First-principles data

At the DFT (PBEsol) level, GeSi2O6 [C2] shows an average Ge-site bond length (4 nearest neighbors) of 1.740 Å. Experiment gives AlAs (F-43m) a volume of 22.67 Å³/atom (diffraction). At the PET-OMat-S (machine-learned potential) level, rock salt AlAs shows a cell volume per atom of 18.7 Å^3/atom. According to GW (G0W0@PBE), GaAl2PAs2 [P3m1] (+1.5% uniaxial deformation along [0001], cell otherwise fixed) has a calculated energy band gap of 1.72 eV. According to SevenNet-l3i5 (machine-learned potential), FePtNi2 [R-3m] has a bulk elastic modulus of 186 GPa. According to LDA (VWN), hcp Pd [P63/mmc] (started as hcp) (remark: doubtful: it includes the strain energy of another functional's geometry) has a total energy with respect to the face-centered cubic phase of 35.57 meV per atom. At the DFT (PBE) level, KHg2 [Imma] (+1.2% [100] uniaxial strain) shows a DOS within ~0.2 eV of EF of 0.519 states/eV per atom, a strain energy of 0.181 meV per atom and a uniaxial tensile stress (negative in compression) of 0.133 GPa. At the DFT (PBEsol) level, VWN2 [Imm2] shows a DOS within ~0.2 eV of EF of 0.496 states/eV per atom and an average vF of 4.071 10⁵ m/s. According to HSEsol, ScInO3 [R3c] ((10-10) in-plane biaxial strain of +1%, no out-of-plane cell relaxation) has a calculated minimum direct energy gap of 4.204 eV. According to AM05, TiNiCuLi [P4mm] (remark: doubtful: it includes the strain energy of another functional's geometry) has a ΔEf of -0.06 eV per atom. At the AM05 level, ordered W0.4Mo0.6 [R-3m] shows a DOS within ~0.2 eV of EF of 0.777 states/eV per atom. According to PBE+D3(BJ), In2Ga6Se5S3 [P3m1] (-0.8% [11-20] uniaxial strain) has an effective mass of electrons of 0.14 m_e. At the PET-OMat-S (machine-learned potential) level, SnBi [I-4m2] (+3.6% (100) biaxial strain) (remark: without LO-TO splitting) shows a highest phonon wavenumber at q = 0 (without LO–TO splitting) of 74 cm^-1.